crystal	symmetry	system	functional	remark	result	experiment
kesterite CZTSe	-	-1% (001) biaxial strain	BEEF-vdW	-	computed bandgap 0.00 eV	unstrained Cu2ZnSnSe4 (I-4): band gap 1.05 eV (single crystal, electrolyte electroreflectance)
RuAu	P4/nmm	-	r²SCAN	-	B0 199 GPa	-
ZrCoNi4	F-43m	at p = 2.5 GPa	HSE06	-	total magnetic moment per atom 0.51 μB per atom	-
ordered W0.75Mo0.25	Pm-3n	-	PET-OMAD-S (machine-learned potential)	-	B0 294 GPa	-
ordered ZnSn0.5Ge0.5P2	I-4	-	r²SCAN	-	unit-cell edge length a 5.548 Å; unit-cell parameter c 11.04 Å; theoretical density 4.360 g/cm³; average nearest-neighbor distance 2.372 Å	-
Mg3ZnSe4	R-3m	-	mBEEF	-	directionally averaged hole effective mass (harmonic mean) 0.641 m₀	-
NbRuCu	I4mm	-	PBEsol	-	density of states within about 0.2 eV of the Fermi energy 0.717 states/eV per atom; average band velocity magnitude at EF 2.081 10⁵ m/s; shear modulus (VRH average) 61.03 GPa; VRH Young's modulus 167.7 GPa; c11 261.6 GPa; c12 238.0 GPa	-
greenockite (cadmium sulfide)	-	at p = 6 GPa	PBEsol	-	average volume per atom 22.9 A^3/atom	CdS (P63mc) at ambient pressure: volume 25.12 Å³/atom (diffraction)
Rh2CuV	Fm-3m	in the unit cell of Rh2CuPb	r2SCAN+SOC	doubtful: the average over energy may be far from the value at the Fermi level itself, and can even change the other way	density of states within about 0.2 eV of the Fermi energy 0.498 states/eV per atom	-
Ge3S5Se	Cm	+3% biaxial (001) strain at constant perpendicular cell length	r2SCAN+rVV10	-	softest optical mode frequency at q = 0 (negative if unstable) 76.14 1/cm	-
ordered Cu3Te1.5Se0.5	R3	-	MACE-MPA-0 (machine-learned potential)	-	ΔEf -0.07 eV atom⁻¹	-
Cs2NaAsBrCl5	I4mm	-	r²SCAN	-	highest Gamma-point phonon wavenumber of the calculated cell 262.1 1/cm; E_mix (ref. Cs2NaAsBr6 and Cs2NaAsCl6, both Fm-3m) 3.427 meV/atom	-
YAgSe2	P-3m1	-	PBEsol	doubtful	average electronic part of the relative permittivity 11.43; direction-averaged n(0) 3.380	-
Na2CdSnSe3S	P1	-	LDA	doubtful: it includes the strain energy of another functional's geometry	E_mix (ref. Na2CdSnS4 and Na2CdSnSe4, both I-4) 0.380 meV/atom	-
Cu3AsS2Se2	C2	-	r²SCAN	-	softest optical mode frequency at q = 0 (negative if unstable) 66.69 1/cm	-
CsRbLiRhBr6	P3m1	-1.5% (11-20) biaxial strain	r²SCAN	-	unit-cell edge length a 7.408 Å; unit-cell parameter c 6.337 Å; theoretical density 4.405 g/cm³; average nearest-neighbor distance 2.750 Å; min. Li–1NN distance 2.661 Å; distance from lithium to the furthest atom in its first coordination sphere 2.684 Å	-